In3AlN4 [Cm] | PET-OMat-S (machine-learned potential) | volume 14.6 Å³/atom
CuTa intermetallic [Cmcm, orthorhombic] | PET-MAD-S 1.6 (machine-learned potential) (remark: doubtful: it relaxed to a cell whose proportions differ from the given one's by over 8%; without LO-TO splitting) | highest zone-center phonon frequency 279 cm-1
CdI2-type SnSe₂, -1.5% axial strain in the [11̄00] direction | PBE+D3(BJ) | volume 25.4 Å³/atom; vs observed: unstrained SnSe2 (P-3m1): volume 25.73 Å³/atom (diffraction)
copper manganese gallium selenide (Cu₂MnGaSe₄) [I4̄, tetragonal] | PBE | volume 22.5 Å³/atom